| Compound | Symmetry | Case | Functional | Remark | Result | measured |
|---|---|---|---|---|---|---|
| Hf2MoPd | P4/mmm | - | GGA-PBEsol | - | elastic constant C$_{13}$ 116.9 GPa; elastic constant C$_{33}$ 258.1 GPa; elastic constant C$_{44}$ 61.70 GPa; Poisson's ratio from the Hill-averaged bulk and shear moduli 0.330; speed of sound (longitudinal, polycrystalline) 4.413 km/s; polycrystalline transverse sound velocity 2.221 km/s | - |
| B$_2$BaHfO$_6$ | R-3c, no. 167 | - | DD-PBE0 | - | calculated smallest direct gap 8.025 eV | - |
| IrPtCu6 | P4/mmm | - | r²SCAN | - | mean atomic volume 12.4 Å³/atom | - |
| AuAlS2 | P2/c | +1.5% uniaxial strain along [001] | r²SCAN+rVV10 | - | mean atomic volume 18.7 Å³/atom | - |
| Cr$_2$FeAl intermetallic | Pmmm, no. 47 | - | GGA-PBEsol | doubtful | electronic density of states near the Fermi level (within about 0.2 eV) 0.884 states/eV per atom; average Fermi velocity 2.371 10⁵ m/s; spin polarisation of the electronic states near the Fermi level -54.93 %; largest atomic spin magnetic moment 1.295 μB | - |
| VW intermetallic | P-3m1, no. 164 | 3 + 3 superlattice | GGA-PBEsol | - | electronic density of states near the Fermi level (within about 0.4 eV) 0.901 states/eV per atom; direction-averaged ω$_p$ 6.906 eV; Drude ħω_p (ab-plane component) 7.193 eV; ħω_p,c 6.292 eV; bulk resistivity × MFP, directional mean 6.391 10⁻¹⁶ Ω m²; (ρλ)_ab 5.819 10⁻¹⁶ Ω m² | - |
| InAlPAs | R3m | +3% biaxial strain in the (0001) plane, other dimensions held | DD-PBE0 | - | calculated smallest direct gap 1.282 eV | - |
| Sn6SiC | P3m1 | - | LDA | - | lowest optical phonon frequency at Γ (imaginary shown as negative) 30.12 1/cm | - |
| cadmium chromium fluoride (CdCrF$_6$) | R-3, no. 148 | - | r²SCAN | - | ΔH$_f$ -2.66 eV atom⁻¹ | - |
| AlInTe2 | I222 | - | optB86b-vdW | doubtful: it includes the strain energy of another functional's geometry | ΔH$_f$ -0.22 eV atom⁻¹ | - |
| orthorhombic SSn | Pnma, no. 62 | - | HISS | - | calculated electronic band gap 1.56 eV | band gap 1.08 eV (orthorhombic) |
| ordered Hf$_{0.5}$Zr$_{0.5}$O$_2$ | Cmmm, no. 65 | +1.5% biaxial strain in the (100) plane, other dimensions held | r²SCAN-L | - | calculated smallest direct gap 3.702 eV | - |
| BaLaO$_6$SrTa | Cm, no. 8 | - | GGA-PBEsol | - | mean atomic volume 15.4 Å³/atom | - |
| indium aluminum gallium selenide (In$_2$AlGaSe$_4$) | C2, no. 5 | - | GGA-PBEsol | - | arithmetic mean of the Voigt and Reuss shear moduli 6.69 GPa; aggregate Young's modulus Y (VRH) 16.13 GPa; Poisson's ratio from the Hill-averaged bulk and shear moduli 0.205; speed of sound (longitudinal, polycrystalline) 1.924 km/s; polycrystalline transverse sound velocity 1.172 km/s | - |
| cesium lead bromide (CsPbBr$_3$) | I4/mcm, no. 140 | +0.8% biaxial strain in the (110) plane | r²SCAN | without LO-TO splitting | highest phonon wavenumber at q = 0 (without LO–TO splitting) 154 1/cm | - |
| thortveitite (O$_7$Sc$_2$Si$_2$) | C2/m, no. 12 | +2.4% biaxial strain in the (001) plane | r²SCAN | - | mean atomic volume 11.8 Å³/atom | unstrained O7Sc2Si2 (C2/m): volume 11.47 Å³/atom (diffraction) |
| LaFCl2 | R3m | - | rVV10 | - | mean atomic volume 23.9 Å³/atom | - |
| sodium beryllium arsenide (NaBeAs) | P4/nmm, no. 129 | - | HSE06 | - | elastic constant C$_{13}$ 22.29 GPa; elastic constant C$_{33}$ 71.20 GPa; elastic constant C$_{44}$ 32.01 GPa; Poisson's ratio from the Hill-averaged bulk and shear moduli 0.219; speed of sound (longitudinal, polycrystalline) 5.224 km/s; polycrystalline transverse sound velocity 3.132 km/s | - |
| BaO$_8$S$_2$Sr | R-3, no. 148 | - | HISS+SOC | - | calculated electronic band gap 8.96 eV | - |
| cadmium bromide (CdBr$_2$) | P3m1, no. 156 | - | DD-r²SCANH | - | calculated smallest direct gap 5.263 eV | CdBr2 (R-3m): band gap 4.5 eV |
| strontium aluminum niobium oxide (Sr$_2$AlNbO$_6$) | Fm-3m, no. 225 | +1.6% uniaxial strain along [110] | GGA-PBEsol | - | lowest optical phonon frequency at Γ (imaginary shown as negative) -60.98 1/cm; direction-averaged optical dielectric constant 4.640; n$_{avg}$ (long-wavelength limit, mean over directions) 2.154 | - |
| rubidium yttrium sulfide (RbYS$_2$) | R3m, no. 160 | - | r²SCAN | without LO-TO splitting | highest phonon wavenumber at q = 0 (without LO–TO splitting) 274 1/cm | - |
| Al$_3$InP$_2$Sb$_2$ | R3m, no. 160 | - | GGA-PBEsol | - | mean atomic volume 25.9 Å³/atom | - |
| TiAu$_2$ intermetallic | P4/nmm, no. 129 | - | r²SCAN | - | phonon-limited basal-plane resistivity at room temperature 13.20 uOhm cm; 300 K lattice-scattering resistivity along c 39.24 uOhm cm; electron-phonon coupling strength λ 0.261; electronic mean free path ℓ at room temperature 9.754 nm | - |
| Ti$_6$Mn$_3$TlIn$_2$ intermetallic | Cmmm, no. 65 | - | r²SCAN | - | electronic density of states near the Fermi level (within about 0.4 eV) 0.534 states/eV per atom; Γ-point frequency of the computational cell's topmost phonon branch 303.6 1/cm; mixing enthalpy with respect to P4/mmm Ti$_2$MnIn and P4/mmm Ti$_2$MnTl 1.230 meV/atom | - |
| Ti6AgGa | P-6m2 | - | GGA-PBEsol | doubtful | phonon-limited basal-plane resistivity at room temperature 147.8 uOhm cm; 300 K lattice-scattering resistivity along c 217.2 uOhm cm; electron-phonon coupling strength λ 0.756; electronic mean free path ℓ at room temperature 0.994 nm | - |
| AgInSTe | I2$_1$2$_1$2$_1$, no. 24 | - | GW (G₀W₀@HSE06) | - | calculated smallest direct gap 1.228 eV | - |
| At$_4$Ca$_4$Cl$_3$F | I-42m, no. 121 | - | r²SCAN+D3(BJ) | - | ΔH$_f$ -2.44 eV atom⁻¹ | - |
| Ti$_2$MoAl intermetallic | P4/mmm, no. 123 | - | GGA-PBEsol | - | calculated electronic band gap 0.00 eV | - |
| Pd | R-3m, no. 166 | - | r²SCAN | - | electronic density of states near the Fermi level (within about 0.2 eV) 2.183 states/eV per atom; average Fermi velocity 2.376 10⁵ m/s; direction-averaged ω$_p$ 6.112 eV; Drude ħω_p (ab-plane component) 6.653 eV; ħω_p,c 4.851 eV; bulk resistivity × MFP, directional mean 4.798 10⁻¹⁶ Ω m² | Pd (Fm-3m): plasma energy 5.5 eV, plasma energy 6.5 eV (crystalline, Drude range up to 0.16 eV, damping 0.16 eV, optical) |
| CsPSSe$_2$ | Immm, no. 71 | - | GGA-PBEsol | without LO-TO splitting | highest phonon wavenumber at q = 0 (without LO–TO splitting) 509 1/cm | - |
| ordered ZrGa$_{0.5}$Al$_{1.5}$ | R-3m, no. 166 | - | r²SCAN | without LO-TO splitting | highest phonon wavenumber at q = 0 (without LO–TO splitting) 466 1/cm | - |